1. IInPSc (space group P-6m2, No. 187), lattice parameters set to InScAsI values: rev-vdW-DF2 (remark: doubtful) average DOS within approximately ±0.2 eV of the Fermi level 0.339 states/eV per atom
2. wurtzite AlP: DFT (r2SCAN) elastic stiffness c33 185.9 GPa, elastic stiffness c44 41.00 GPa, ν_VRH 0.267, theoretical Vickers hardness (Hv, empirical model) 7.535 GPa, longitudinal wave speed cL in a polycrystal 8.194 km/s, transverse wave speed cT in a polycrystalline solid 4.622 km/s [experiment: AlP (F-43m): microindentation hardness 5.5 GPa]
3. Hg2Li4NiSn (space group R3m, No. 160), +1.6% axial strain along [0001] at fixed cross-section: DFT (r2SCAN) average nearest-neighbor distance 2.655 Å, shortest Li–neighbor distance in the first coordination shell 2.553 Å, distance from lithium to the furthest atom in its first coordination sphere 3.383 Å
4. γ''-FeN, uniaxial strain ε = +0.8% along [110]: DFT-PBEsol volume 9.1 Å³/atom [experiment: unstrained FeN (F-43m): volume 9.99 Å³/atom (diffraction)]